B20 iron monosilicide, uniaxial [111] strain of -1.6%
functional: GW (G0W0 from PBEsol)
remark: doubtful: the gap is so narrow that the bands may be crossed or inverted
calculated energy gap: 0.1 eV
experimental value: unstrained FeSi (B20 cubic chiral, P213): band gap = 0.06 eV (single crystal, electrical resistivity)

zirconium(IV) selenide in P4₂/nmc, No. 137
functional: HSE06@PBE
calculated energy gap: 1.4 eV
experimental value: ZrSe2 (P-3m1): band gap = 1.12 eV (single crystal, optical absorption)

Ti₃CN₂ in Cmmm, No. 65
functional: rSCAN
calculated energy gap: 0.0 eV

WCo in P-6m2
functional: DFT-LDA
calculated energy gap: 0.0 eV

Mo₆TlSe₈ in R-3, No. 148
functional: DFT (r2SCAN)
calculated energy gap: 0.0 eV
experimental value: band gap = 0 eV (Chevrel, PbMo6S8 type, a metal, no gap)

ordered Na₀.₅Li₀.₅S in P3m1, No. 156, under biaxial strain of +1.5% in the (0001) plane
functional: DFT (PBEsol)
calculated energy gap: 1.2 eV

rocksalt barium monotelluride, uniaxial [001] strain of +2.4%, laterally clamped
functional: PBEsol+SOC
calculated energy gap: 1.3 eV

alpha-quartz SiO2 in P3121, -3% biaxial strain in the (0001) plane, other dimensions held
functional: hybrid DFT (HSE06)
calculated energy gap: 7.9 eV
experimental value: unstrained SiO2 (quartz, P3121): band gap = 9.0 eV (approximate)

Re₂Se₄Cl₅ in P1, No. 1
functional: rev-vdW-DF2
calculated energy gap: 0.4 eV

TaSnSe₄ in P2/m, No. 10, lattice fixed to that of TaSnS₄
functional: DFT-LDA
calculated energy gap: 0.0 eV

LaTi₂AlO₆ in Pmn2₁, No. 31
functional: hybrid DFT (HSE06)
calculated energy gap: 2.3 eV

GaAlB₂N₄ in Cm, No. 8, uniaxial [001] strain of +3%, laterally clamped
functional: PBE0@PBE
calculated energy gap: 5.7 eV

Ba3ZrTi2O9 in P4mm
functional: PBE0
calculated energy gap: 4.0 eV

cubic scandium(III) fluoride
functional: HSEsol
calculated energy gap: 8.6 eV

rutile titanium(IV) oxide in P4₂/mnm, No. 136, under biaxial strain of +1.5% in the (001) plane
functional: GFN1-xTB (tight binding)
calculated energy gap: 1.5 eV
experimental value: unstrained TiO2 (rutile, P42/mnm): band gap = 3.05 eV (crystalline)

AlSb, sheet
functional: DFT (PBE)
calculated energy gap: 0.6 eV

ordered Zr₀.₅Hf₀.₅O₂ in R-3m, No. 166
functional: DFT-LDA
calculated energy gap: 3.4 eV

In2Ga2Se3Te in P3m1, +3.38% shear strain between [11-20] and [1-100]
functional: PBE+D3(BJ)
calculated energy gap: 0.0 eV

ScInAl₂O₆ in R3, No. 146
functional: DFT (PBE)
calculated energy gap: 3.5 eV

Mg₂OsH₆ in Fm-3m, No. 225, +3% biaxial strain in (111), no Poisson relaxation
functional: HSE06@PBE
calculated energy gap: 4.5 eV

BaHg in Pm-3m, No. 221, under biaxial strain of +2% in the (001) plane
functional: DFT (PBE)
calculated energy gap: 0.0 eV
experimental value: unstrained BaHg (CsCl type, Pm-3m): band gap = 0 eV (a metal, no gap)

ordered Sn₀.₇₅Ge₀.₂₅Te, 2D sheet
functional: r2SCAN+rVV10
calculated energy gap: 0.5 eV

MnFePtNi in Pmmm, No. 47, uniaxial [100] strain of +1.5%
functional: DFT (PBE)
calculated energy gap: 0.0 eV

Li₂Pt₅Zn₅ in Cmm2, No. 35, under biaxial strain of -1.5% in the (001) plane
functional: DFT (PBE)
calculated energy gap: 0.0 eV